Calculations on BaZnOSe (space group P63mc) (on the lattice of BaZnOS) with DFT (r2SCAN) (remark: without LO-TO splitting) yield a highest zone-center phonon of 619 cm-1.

With DFT (PBEsol), we obtain for ZrAuAl (space group P6$_{3}$/mmc, No. 194) (remark: without LO-TO splitting) a highest zone-center phonon of 317 cm-1.

With DFT (r2SCAN), we obtain for Nb$_{6}$Pt$_{3}$CuNi$_{2}$ (space group C2/m, No. 12) (remark: without LO-TO splitting) a highest zone-center phonon of 267 cm-1.

With HISS, we obtain for CuSnBi (space group F-43m, No. 216) (at p = 3 GPa) (remark: without LO-TO splitting) a highest zone-center phonon of 120 cm-1.

Calculations on Mo$_{2}$IrRh (space group P4/mmm, No. 123) with PET-MAD-S 1.6 (machine-learned potential) (remark: without LO-TO splitting) yield a highest zone-center phonon of 194 cm-1.

Calculations on CaZn$_{2}$Si$_{2}$ (space group I4/mmm, No. 139) with hybrid DFT (HSE06) (remark: without LO-TO splitting) yield a highest zone-center phonon of 459 cm-1.

Calculations on Zr$_{3}$Ru$_{2}$NbN$_{6}$ (space group P3m1, No. 156) with MACE-MPA-0 (machine-learned potential) (remark: without LO-TO splitting) yield a highest zone-center phonon of 432 cm-1.

Calculations on Au$_{2}$In$_{3}$ (space group P-3m1, No. 164) with DFT (PBEsol) (remark: without LO-TO splitting) yield a highest zone-center phonon of 136 cm-1.

With DFT (r2SCAN), we obtain for wurtzite GaN (space group P63mc) (+2% biaxial strain in the (10-10) plane) (remark: without LO-TO splitting) a highest zone-center phonon of 666 cm-1. As measured, unstrained GaN (P63mc) has a highest zone-centre phonon of 692 cm⁻¹ (300 K, inelastic x-ray scattering).

With HISS, we obtain for Li$_{3}$YSc$_{2}$S$_{3}$Te$_{3}$ (space group P31m, No. 157) (+1.6% (10-10) biaxial strain) (remark: without LO-TO splitting) a highest zone-center phonon of 369 cm-1.

With hybrid DFT (HSE06), we obtain for Cu$_{4}$S$_{3}$O (space group I-42m, No. 121) (at p = 2.5 GPa) (remark: without LO-TO splitting) a highest zone-center phonon of 418 cm-1.

With DFT (PBEsol), we obtain for sodium iodate (NaIO$_{3}$) (space group P6$_{3}$, No. 173) (remark: without LO-TO splitting) a highest zone-center phonon of 793 cm-1.

Calculations on Tl$_{2}$SnMg$_{2}$Te$_{4}$ (space group C2/m, No. 12) with PET-OMAD-S (machine-learned potential) (remark: without LO-TO splitting) yield a highest zone-center phonon of 273 cm-1.

With PET-OMAD-S (machine-learned potential), we obtain for V$_{2}$Al$_{3}$ (space group C2/m, No. 12) (uniaxial [001] strain of +1%) (remark: without LO-TO splitting) a highest zone-center phonon of 357 cm-1.

Calculations on Heusler Co2MnGa (space group Fm-3m) with DFT (r2SCAN) (remark: without LO-TO splitting) yield a highest zone-center phonon of 276 cm-1. Experimentally, Co2MnGa (Fm-3m) has a highest zone-centre phonon of 260 cm⁻¹ (film, room-temperature infrared reflectance and transmittance).

With DFT (PBEsol), we obtain for LiBa4CuC2O10 (space group I-42m) (+1.5% uniaxial strain along [100]) (remark: without LO-TO splitting) a highest zone-center phonon of 1440 cm-1.